{"compound": "Zn2InGaO5", "space_group": "P6_3/mmc", "system": "biaxially strained by +1.5% in the (0001) plane", "method": "SevenNet-l3i5 (machine-learned potential)", "volume [Å³/atom]": 12.5}
{"compound": "Sc3InN4", "space_group": "P-43m", "system": "-0.5% biaxial strain in the (111) plane", "method": "PET-OMat-S+D3(BJ) (machine-learned potential)", "volume [Å³/atom]": 14.6}
{"compound": "zirconium trisulfide (ZrS3)", "space_group": "P2_1/m", "method": "GFN1-xTB (tight binding)", "remark": "doubtful: it relaxed to a cell whose proportions differ from the given one's by over 8%", "volume [Å³/atom]": 19.0}
{"compound": "InAlAsP", "space_group": "Pmm2", "system": "+1% strain applied along the [100] axis", "method": "PBEsol", "volume [Å³/atom]": 24.5}
{"compound": "SrPb2Zr3O9", "space_group": "Amm2", "method": "MACE-MPA-0 (machine-learned potential)", "volume [Å³/atom]": 15.1}
{"compound": "PbSnSSe", "space_group": "R3m", "method": "PBEsol", "volume [Å³/atom]": 26.0}
{"compound": "Li3Hg", "space_group": "Fm-3m", "system": "biaxially strained by +0.8% in the (110) plane", "method": "PBEsol", "volume [Å³/atom]": 17.2, "observed": "unstrained Li3Hg (Fm-3m): volume 17.65 Å³/atom (diffraction)"}
{"compound": "Li2NbBiO6", "space_group": "R3", "system": "biaxially strained by +1.2% in the (0001) plane", "method": "PBEsol", "volume [Å³/atom]": 12.2}
{"compound": "GeTiO3", "space_group": "P4mm", "method": "PBEsol", "volume [Å³/atom]": 12.4}
{"compound": "MnFeNi2", "space_group": "Imm2", "system": "biaxially strained by +1% in the (100) plane", "method": "PBEsol", "volume [Å³/atom]": 10.7}
{"compound": "CaPbPt3O8", "space_group": "R3m", "method": "PBE", "volume [Å³/atom]": 14.3}
{"compound": "Ga2Al4As3Sb3", "space_group": "Cm", "system": "-0.75% biaxial strain in the (100) plane", "method": "PET-OMAD-S (machine-learned potential)", "volume [Å³/atom]": 25.5}
{"compound": "rock salt scandium mononitride", "space_group": "Fm-3m", "method": "PBEsol", "volume [Å³/atom]": 11.2, "observed": "volume 10.94 Å³/atom (diffraction)"}
{"compound": "defect chalcopyrite mercury thiogallate", "space_group": "I-4", "system": "-1% strain applied along the [001] axis", "method": "CHGNet 0.3.0 (machine-learned potential)", "volume [Å³/atom]": 23.8, "observed": "unstrained HgGa2S4 (I-4): volume 22.21 Å³/atom (diffraction)"}
{"compound": "Y2Sc4InN7", "space_group": "R3m", "method": "PET-OMat-S (machine-learned potential)", "volume [Å³/atom]": 12.6}
{"compound": "LiFeP", "space_group": "P4/nmm", "system": "+4.5% strain applied along the [110] axis", "method": "PBEsol", "volume [Å³/atom]": 13.5}
{"compound": "wurtzite zinc(II) selenide", "space_group": "P6_3mc", "method": "PET-MAD-S 1.6 (machine-learned potential)", "volume [Å³/atom]": 22.8, "observed": "volume 22.39 Å³/atom (diffraction)"}
{"compound": "KLaZr2O6", "space_group": "Pmma", "system": "+0.75% biaxial strain in the (001) plane", "method": "CHGNet 0.3.0 (machine-learned potential)", "volume [Å³/atom]": 14.5}
{"compound": "Sn2SiGeO8", "space_group": "Pm", "method": "SevenNet-l3i5+D3(BJ) (machine-learned potential)", "volume [Å³/atom]": 10.5}
{"compound": "InGaTe2", "space_group": "I222", "method": "PBE", "volume [Å³/atom]": 30.9}
{"compound": "alpha-quartz silicon dioxide", "system": "+3% strain applied along the [1-100] axis", "method": "AM05", "volume [Å³/atom]": 13.7, "observed": "unstrained SiO2 (P3221): volume 12.54 Å³/atom (diffraction)"}
{"compound": "Zr2Ge2SO", "space_group": "P4mm", "method": "PBE", "volume [Å³/atom]": 16.4}
{"compound": "nickel monoaluminide (NiAl)", "space_group": "R-3m", "system": "biaxially strained by +1.5% in the (0001) plane", "method": "SevenNet-l3i5 (machine-learned potential)", "volume [Å³/atom]": 12.8, "observed": "unstrained NiAl (Pm-3m): volume 11.96 Å³/atom (diffraction)"}
{"compound": "In2Al2As3Bi", "space_group": "Pm", "method": "PBEsol", "volume [Å³/atom]": 27.5}